With PET-OMat-S (machine-learned potential), we obtain for a two-dimensional crystal of SnS<sub>2</sub> (tin disulfide) (remark: without LO-TO splitting) an ω<sub>max</sub>(Γ) of 349 cm-1.
With r²SCAN, we obtain for HfC (hafnium carbide) in P6<sub>3</sub>mc (-1.5% biaxial strain in the (0001) plane) (remark: without LO-TO splitting) an ω<sub>max</sub>(Γ) of 688 cm-1.
With GGA-PBEsol, we obtain for InAs in P63mc (on the lattice of InSb) (remark: without LO-TO splitting) an ω<sub>max</sub>(Γ) of 159 cm-1. When unstrained InAs (zincblende, F-43m) is measured, the highest zone-centre phonon is 217.4 cm⁻¹ (300 K, polarized micro-Raman).
Calculations on ordered NaBr<sub>0.75</sub>Cl<sub>0.25</sub> in Pm-3m (at 2 GPa) with GGA-PBEsol (remark: without LO-TO splitting) yield an ω<sub>max</sub>(Γ) of 195 cm-1.